First-principles data

Q: What does GGA-PBE give for orthorhombic SnMoO<sub>4</sub>F<sub>2</sub> (Pmmm) (external pressure of 4 GPa)?
A: The unit-cell parameter a is 3.817 Å, the lattice parameter b is 4.090 Å, the c-axis length is 7.771 Å, the mass per unit volume is 4.335 g/cc, the average nearest-neighbor distance ⟨d<sub>NN</sub>⟩ is 1.904 Å and the minimum distance from F to its nearest neighbors is 2.045 Å.

Q: What does r²SCAN give for monoclinic SnSiO<sub>4</sub> (P2<sub>1</sub>)?
A: The calculated lowest direct bandgap is 3.265 eV.

Task: estimate the DFT-LDA result for hexagonal PI<sub>3</sub> (P6<sub>3</sub>).
Answer: calculated lowest direct bandgap 1.891 eV

Q: What does GGA-PBE give for Ta3Sn (Pm-3n)?
A: The mean density of states in a window of roughly ±0.2 eV centred on E<sub>F</sub> is 1.161 states/eV per atom.

Q: What does r2SCAN+D3(BJ) give for W3ReSe2Te6 (#6)?
A: The mean density of states in a window of roughly ±0.4 eV centred on E<sub>F</sub> is 0.297 states/eV per atom.

Q: What does r²SCAN give for Sr2ZrTiO6 (Pmm2)?
A: The unit-cell parameter a is 4.042 Å, the lattice parameter b is 7.999 Å, the c-axis length is 4.113 Å, the mass per unit volume is 5.124 g/cc, the average nearest-neighbor distance ⟨d<sub>NN</sub>⟩ is 2.095 Å and the minimum distance from Sr to its nearest neighbors is 2.684 Å.

Task: estimate the HSE result for a 2D form of InSbTe<sub>3</sub>.
Answer: E<sub>vac</sub> − E<sub>F</sub> 5.23 eV

Task: estimate the PBE+D3(BJ) result for HfSnS2Se2 (P2/m).
Answer: lowest optical phonon frequency at Γ (imaginary shown as negative) 40.50 cm⁻¹

Task: estimate the PET-OMat-S (machine-learned potential) result for trigonal HfSi<sub>7</sub>C<sub>8</sub> (P3m1).
Answer: volume 11.2 Å³/atom

Task: estimate the GGA-PBE result for rhombohedral PbHgSeTe (R3m).
Answer: enthalpy of formation -0.25 eV/atom

Task: estimate the GGA-PBEsol result for monoclinic TaNbC (P2/m) ((001) biaxial strain, ε = -1%).
Answer: unit-cell parameter a 4.883 Å, lattice parameter b 3.071 Å, c-axis length 5.412 Å, mass per unit volume 11.70 g/cc, average nearest-neighbor distance ⟨d<sub>NN</sub>⟩ 2.168 Å and minimum distance from C to its nearest neighbors 2.167 Å

Task: estimate the GGA-PBE result for α-Sn.
Answer: volume 36.6 Å³/atom
In experiments on it, the volume is 34.19 Å³/atom (diffraction).

Task: estimate the rVV10 result for cubic Pd<sub>3</sub>Ge (Fm-3m) (external pressure of 15 GPa).
Answer: calculated energy band gap 0.00 eV

Task: estimate the GGA-PBE result for a 2D form of GaSbSeTe<sub>2</sub> (remark: doubtful).
Answer: valence band maximum below the vacuum level 5.32 eV

Task: estimate the GGA-PBE result for rhombohedral Cd<sub>3</sub>Hg<sub>2</sub>Te<sub>5</sub> (R3m) ((100) biaxial strain, ε = -2%).
Answer: ΔE vs. the undeformed cell 5.781 meV per atom and ⟨σ<sub>∥</sub>⟩ (tension positive) -1.230 GPa

Task: estimate the vdW-DF-cx result for hexagonal Cr<sub>3</sub>Fe<sub>3</sub>Sn<sub>2</sub> (P-6m2) (remark: doubtful: it includes the strain energy of another functional's geometry).
Answer: enthalpy of formation 0.22 eV/atom